| formula | space group | case | measured | method | computed band gap [eV] |
|---|---|---|---|---|---|
| monoclinic Pb2BiNbO6 | #12 | - | - | HSE06 | 2.73 |
| CdZnGa4O8 | R3m | - | - | N12-SX | 2.84 |
| tetragonal Fr2NbSeI5 | #107 | in the unit cell of Fr2NbSeBr5 | - | r2SCAN+D3(BJ)-ATM | 0.50 |
| trigonal CdPbSeTe | #156 | - | - | LAK | 1.27 |
| monoclinic CsRb2InBr3Cl | #6 | +0.8% (001) biaxial strain | - | LDA | 3.08 |
| cubic Sr4Zr3PbO12 | #229 | in the unit cell of Ba4Zr3PbO12 | - | BEEF-vdW | 1.92 |
| In2Ga2AsSb3 | Cm | at 3 GPa | - | HSE06 | 0.72 |
| rhombohedral SrAg6F8 | #148 | +3% uniaxial strain parallel to [1-100] | - | RS-DDH | 3.29 |
| Lu2ZnIn | P4/mmm | - | - | HSE06 | 0.00 |
| Ga4P3As | Amm2 | - | GaP0.75As0.25 (alloy, F-43m): band gap = 2.12 eV (300 K, indirect, single-crystal epitaxial film, optical measurement) | PBE0 | 2.74 |
| KMgBi | P4/nmm | at 2 GPa | KMgBi (P4/nmm) at ambient pressure: band gap = 0.02 eV (single crystal, 5.2 K, scanning tunnelling spectroscopy) | MN15-L | 0.81 |
| hexagonal Zr3Pt2LiZn3 | #189 | in the unit cell of Zr3Pt2PdZn3 | - | HSE06 | 0.00 |
| rhombohedral Ga5N3As2 | #160 | - | - | HISS | 0.00 |
| BaSr2CaSe4 | Cmmm | +0.75% biaxial strain in the (010) plane | - | GLLB-SC | 4.16 |
| orthorhombic MgYScPt2 | #22 | - | - | HSE12s | 0.00 |
| BaCu2HfS4 | I222 | +2.4% uniaxial strain along [100], other dimensions held | - | HSE06 | 2.38 |